Computed values

| compound | space group | system | functional | volume [Å^3/atom] | expt. |
|---|---|---|---|---|---|
| GaMoAs | I4mm, No. 107 | - | GGA-PBEsol | 14.9 | - |
| Sn4C3Ge | P3m1 | -1.5% biaxial strain in the (11-20) plane | LDA | 17.4 | - |
| NiPt2Si6 | Immm, No. 71 | - | optB88-vdW | 15.6 | - |
| AlBP2 | P-3m1, No. 164 | P = 1 GPa | PBE+D3(BJ) | 14.1 | - |
| CuPt-ordered GaInAs2 | R3m, No. 160 | - | PET-OMat-S (machine-learned potential) | 26.8 | - |
| wurtzite AlN | P63mc | - | r²SCAN | 10.4 | volume 10.43 Å³/atom (diffraction) |
| hcp Sn | P63/mmc | - | LAK | 29.5 | Sn (I41/amd): volume 27.06 Å³/atom (298 K, diffraction) |
| Si2CGe | Pm, No. 6 | +1.6% [001] uniaxial strain | GGA-PBEsol | 15.4 | - |
| AlB5N5P | P3m1, No. 156 | - | rVV10 | 10.2 | - |
| MgGa2PbO6 | R-3 | at 3 GPa | GGA-PBEsol | 11.5 | - |
| Al3Sc5N8 | P-6m2, No. 187 | P-6m2 site ordering, fraction of unlike pairs = 25% | r²SCAN | 12.2 | - |
| Ti2La3N3O4 | I-4m2, No. 119 | - | r²SCAN | 13.3 | - |
| HfSiGe2 | P-4m2, No. 115 | - | GGA-PBE | 25.3 | - |
| Na2Li2Se3S | P3m1 | - | GGA-PBE | 22.2 | - |
| GaLiO2 | P63/mmc, No. 194 | - | GGA-PBE | 11.1 | GaLiO2 (Pna21): volume 10.75 Å³/atom (diffraction) |
| Pb | Fm-3m | - | MACE-MPA-0 (machine-learned potential) | 31.3 | volume 30.32 Å³/atom (diffraction) |